First-principles data

B1 lead selenide, ε_biax = -1.6% in the (001) plane | DFT-LDA (remark: without LO-TO splitting) | highest zone-center phonon 65 cm-1 [observed: unstrained PbSe (Fm-3m): zone-centre TO phonon 44 cm⁻¹ (300 K)]
CuMgSn (F-43m, #216) | TPSS | density of states within about 0.2 eV of the Fermi level 0.338 states/eV per atom | mean Fermi velocity 10.14 10⁵ m/s
B2TaV (P-6m2, #187) | GGA-PBE | formation energy 0.02 eV/atom
gallium arsenide, ε_biax = -1.5% in the (001) plane | GGA-PBEsol | shear modulus (Hill average) 43.45 GPa | Young's modulus (Hill average) 109.3 GPa | energy relative to the unstrained cell 4.058 meV/atom | mean in-plane stress, positive in tension -1.792 GPa | Poisson's ratio (Hill average) 0.258 [observed: unstrained GaAs (F-43m): shear modulus 46.6 GPa, Poisson's ratio 0.24; unstrained GaAs (zincblende, F-43m): Young's modulus 120 GPa]
Al2InN3 (P3m1, #156) | PET-OMAD-S (machine-learned potential) (remark: without LO-TO splitting) | highest zone-center phonon 775 cm-1
Al3As4Sb (P-43m, #215) | GGA-PBEsol | density 4.155 g/cm³ | mean distance to the nearest neighbour 2.508 Å | lattice constant a 5.856 Å | mean distance from the Sb site to its 4 nearest neighbours 2.743 Å
NaCl-type strontium oxide, ε_biax = +1% in the (111) plane | PBEsol+D3 | volume 16.8 Å³/atom [observed: unstrained SrO (Fm-3m): volume 17.01 Å³/atom (diffraction)]
O3-NaO2Sc, under 4 GPa pressure | HSEsol | calculated smallest direct gap 6.565 eV